Simulation summary

[hybrid DFT (HSE06)] Au₄PtBa (space group Cmmm), at 2 GPa: volume = 21.2 Å3/atom
[HSE12] Sn₂Al₂Mg₄CaSr (space group Amm2): volume = 26.0 Å3/atom
[r2SCAN+D3(BJ)] CdSrAsI (space group R3̄m): volume = 32.3 Å3/atom
[DFT (r2SCAN)] HgZn2SSe2 (space group Imm2): volume = 23.7 Å3/atom
[DFT (r2SCAN)] SnInAuCu₃ (space group P3m1): volume = 16.1 Å3/atom
[DFT (LDA)] SnCdAuCuTe₄ (space group I4̄): volume = 29.7 Å3/atom
[DFT (LDA)] SnH (space group R3̄m): volume = 17.8 Å3/atom
[DFT (LDA)] GeSi₅ (space group P2/m): volume = 20.1 Å3/atom
[DFT-PBEsol] Bi₃Ba₂ (space group Immm), +2% biaxial strain in the (001) plane: volume = 38.7 Å3/atom [experiment: unstrained Bi3Ba2 (Immm): volume = 38.43 Å³/atom (293 K, diffraction)]
[r2SCAN+D3(BJ)-ATM] GaAgSe₂O₈ (space group C2/m): volume = 13.0 Å3/atom
[rVV10] HfPt2S3Se3 (space group P3m1): volume = 21.7 Å3/atom
[hybrid DFT (HSE06)] antifluorite K₂O: volume = 21.9 Å3/atom [experiment: volume = 22.22 Å³/atom (diffraction)]
[DFT (r2SCAN)] CuLi₄AsBrCl (space group Imm2): volume = 22.1 Å3/atom
[DFT-PBEsol] GaAgBa₂ (space group R3m): volume = 39.0 Å3/atom
[SCAN+rVV10] Al₂Co₂Ti (space group I4/mmm) (remark: doubtful: it relaxed to a cell whose proportions differ from the given one's by over 8%): volume = 13.4 Å3/atom
[r2SCAN+D3(BJ)-ATM+SOC] SnHf₂S₄TeSe (space group Cm): volume = 25.8 Å3/atom
[DFT-PBEsol] Nb₂BaNaO₆ (space group P4/mmm): volume = 12.9 Å3/atom
[hybrid DFT (HSE06)] AlAuS₂ (space group P2/c), +1.5% uniaxial strain along [001]: volume = 19.0 Å3/atom
[hybrid DFT (HSE06)] SnGa₂Ni₂ (space group P3̄m1): volume = 15.2 Å3/atom
[DFT (r2SCAN)] InSb-IV (space group Cmcm), +1.2% uniaxial strain along [001]: volume = 29.0 Å3/atom [experiment: unstrained InSb (F-43m): volume = 34.12 Å³/atom (diffraction)]
[PET-OMat-S (machine-learned potential)] Zn₆Nb₂Sc (space group P6/mmm): volume = 16.2 Å3/atom
[DFT-PBEsol] Zn₂CuPd (space group Fm3̄m): volume = 13.1 Å3/atom
[hybrid DFT (HSE06)] ZnS (space group P3m1), -1% biaxial strain in the (10-10) plane: volume = 19.7 Å3/atom [experiment: unstrained ZnS (16-layer polytype, P63mc): volume = 19.78 Å³/atom (diffraction)]
[DFT-PBEsol] Cu₂CaGeS₄ (space group I222): volume = 20.0 Å3/atom
[DFT (LDA)] Pt₅TiP (space group P4/mmm): volume = 14.8 Å3/atom
[PET-OMAD-S (machine-learned potential)] Zn₂AuCaSi (space group I4mm), -3.6% uniaxial strain along [100]: volume = 17.9 Å3/atom
[hybrid DFT (HSE06)] Zn₂AuAgZr₂ (space group P6̄m2), at 2.5 GPa: volume = 17.5 Å3/atom
[PET-OMat-S (machine-learned potential)] GaCo₂V (space group Fm3̄m): volume = 12.0 Å3/atom [experiment: volume = 12.08 Å³/atom (diffraction)]
[DFT-PBEsol] ordered CaS₀.₅Se₀.₅ (space group R3̄m), +0.75% uniaxial strain along [0001]: volume = 23.8 Å3/atom
[DFT-PBEsol] Na₂SICl₃Br₂ (space group Fmm2): volume = 28.7 Å3/atom
[DFT-PBEsol] FeInCaF₆ (space group P312) (remark: doubtful): volume = 17.1 Å3/atom
[PET-OMat-S (machine-learned potential)] ordered Sc₀.₅Ga₀.₅N (space group R3̄m), at 7.5 GPa: volume = 10.3 Å3/atom